DFT results

At the r²SCAN level, RbLiSe in P4/nmm shows a volume of 27 Å³ per atom.
At the r²SCAN level, Sc3Mn4Al4 in Immm shows a volume of 18 Å³ per atom.
At the HSE06 level, Sr3La4O9 in R3 shows a volume of 19 Å³ per atom.
At the r²SCAN level, Cu3Au4Al in I4/mmm shows a volume of 15 Å³ per atom.
According to r²SCAN, PrScO3 in Pnma has a volume of 13 Å³ per atom. Experiment gives it a volume of 13.01 Å³/atom (298 K, diffraction).
According to r²SCAN, Ta4NbC4 in I4/m has a volume of 12 Å³ per atom.
At the r²SCAN level, ErCuGe in P63mc shows a volume of 18 Å³ per atom.
According to PBEsol, Ca8Ge7AsO24 in P-1 has a volume of 11 Å³ per atom.
According to r²SCAN, CaMg31Ru32P32 in Cm has a volume of 15 Å³ per atom.
At the r2SCAN+rVV10 level, Ti5Ga3 in P63/mcm shows a volume of 16 Å³ per atom. Measurements on it find a volume of 16.55 Å³/atom (diffraction).
According to r2SCAN+rVV10, Ca2Pd3Al in R-3m has a volume of 19 Å³ per atom.
At the r2SCANh level, ordered Al2CSe0.125S0.875 in I-4 shows a volume of 15 Å³ per atom.
At the r2SCANh level, Zn16Ti7GeO32 in C2 shows a volume of 11 Å³ per atom.
At the r2SCAN+U+rVV10 level, MnSn2O6 in P42/mnm shows a volume of 11 Å³ per atom.
According to r²SCAN, GdBiS3 in R3c has a volume of 27 Å³ per atom.
At the r²SCAN level, Sm6MoO12 in R-3 shows a volume of 14 Å³ per atom.
At the r2SCAN+rVV10 level, ordered PbZr0.2Ti0.8O3 in Cmm2 shows a volume of 13 Å³ per atom.
At the r2SCAN+rVV10 level, Sc2GeTe in R3m shows a volume of 23 Å³ per atom.
According to rev-vdW-DF2, TiS3 in P21/m has a volume of 18 Å³ per atom. Experimentally, it has a volume of 18.12 Å³/atom (293 K, diffraction).
According to r²SCAN, Lu2ScNi9 in R3m has a volume of 13 Å³ per atom.
According to PBEsol, Mo3Ir in Pm-3n has a volume of 15 Å³ per atom.
At the B3LYP level, ordered Mg0.5Hg0.4375Zn0.0625O in C2/m shows a volume of 14 Å³ per atom.
According to LDA, Ti3N in R-3c has a volume of 13 Å³ per atom.
At the r²SCAN level, MgHfF6 in Fm-3m shows a volume of 16 Å³ per atom.